Within r2SCAN+rVV10, ZnAlSbTe (space group Cc) is found to have a mean atomic volume of 29 Å^3/atom.
Within DFT (r2SCAN), Al1 H1 N4 Th1 Y2 (space group #140) is found to have a mean atomic volume of 13 Å^3/atom.
Au2Zr5N4 (space group P-3m1) was studied in DFT (r2SCAN), where its mean atomic volume equals 14 Å^3/atom.
Al1 B2 Bi1 O6 (space group #163) was studied in DFT (r2SCAN), where its mean atomic volume equals 10 Å^3/atom.
Within DFT (r2SCAN), pentavanadium octasulfide (V₅S₈) (space group #12) is found to have a mean atomic volume of 17 Å^3/atom.
Within DFT (r2SCAN), Ag4 As4 Ca3 S12 Zn1 (space group #146) is found to have a mean atomic volume of 25 Å^3/atom.
Within DFT (r2SCAN), Hg1 Rb1 Rh2 Sn5 (space group #140) is found to have a mean atomic volume of 26 Å^3/atom.
Hf2 Ta1 W3 (space group #164) was studied in DFT (r2SCAN), where its mean atomic volume equals 18 Å^3/atom.
Within HSE06+D3, ZnAlSbSe (space group R3m) is found to have a mean atomic volume of 25 Å^3/atom.
Within HSEsol, strontium germanate (SrGeO₃) (space group #2) is found to have a mean atomic volume of 16 Å^3/atom. Experimentally, SrGeO3 (C2/c) has a volume of 15.91 Å³/atom (293 K, diffraction).
Within DFT (r2SCAN), Ga1 Hf1 Pt5 (space group #123) is found to have a mean atomic volume of 16 Å^3/atom.
YHfGe2 (space group Pmn21) was studied in DFT (r2SCAN), where its mean atomic volume equals 20 Å^3/atom.
Be31 In1 P1 Te31 (space group #1) was studied in DFT (r2SCAN), where its mean atomic volume equals 23 Å^3/atom.
Within hybrid DFT (HSE06), B1 C1 N1 (space group #9) is found to have a mean atomic volume of 11 Å^3/atom.
Within DFT (r2SCAN), Sn2 Zr1 (space group #70) is found to have a mean atomic volume of 23 Å^3/atom.
Within DFT (r2SCAN), Si4 U5 (space group #191) is found to have a mean atomic volume of 22 Å^3/atom.
Al1 As4 Na4 Nb1 (space group #23) was studied in DFT (r2SCAN), where its mean atomic volume equals 25 Å^3/atom.
Li1 Mg1 Na1 Se4 Sn1 (space group #4) was studied in r2SCAN+rVV10, where its mean atomic volume equals 27 Å^3/atom.
Cu1 Er4 Na3 O32 Pd24 (space group #44) was studied in DFT-PBEsol, where its mean atomic volume equals 12 Å^3/atom.
Co3 Mg8 Mn3 O16 (space group #12) was studied in r2SCAN+U, where its mean atomic volume equals 10 Å^3/atom.
alpha-NaFeO2-type SrHfN₂ was studied in DFT (r2SCAN), where its mean atomic volume equals 14 Å^3/atom.
Ba2(SO4)2·H2O (space group P31) was studied in HSEsol, where its mean atomic volume equals 14 Å^3/atom.
SrRh3O6 (space group Cmcm) was studied in DFT (r2SCAN), where its mean atomic volume equals 14 Å^3/atom.
Within r2SCAN+rVV10, As2 Cd2 Se3 Sr4 (space group #164) is found to have a mean atomic volume of 28 Å^3/atom.
tetrafluoroethylene (C₂F₄) (space group #14) was studied in r2SCAN+rVV10, where its mean atomic volume equals 12 Å^3/atom.
dellaite (Ca₆Si₃O₁₁(OH)₂) was studied in DFT (r2SCAN), where its mean atomic volume equals 12 Å^3/atom. In the lab, Ca6Si3O11(OH)2 (P-1) shows a volume of 12.45 Å³/atom (diffraction).
Rb2OsO5 (space group Pnma) was studied in DFT (r2SCAN), where its mean atomic volume equals 18 Å^3/atom.
Within DFT (r2SCAN), La4Mg7Ge6 (space group C2/m) is found to have a mean atomic volume of 24 Å^3/atom. In the lab, it shows a volume of 23.76 Å³/atom (296 K, diffraction).
Within r2SCAN+rVV10, monoclinic 1T'-tungsten ditelluride is found to have a mean atomic volume of 26 Å^3/atom.
RbAuTi2Nb2O10 (space group P21/m) was studied in DFT (r2SCAN), where its mean atomic volume equals 16 Å^3/atom.
Within r2SCAN+U, Mg8 O17 Ta4 (space group #5) (spin-restricted) is found to have a mean atomic volume of 11 Å^3/atom.
W3S11 (space group P21/m) was studied in r2SCAN+rVV10, where its mean atomic volume equals 24 Å^3/atom.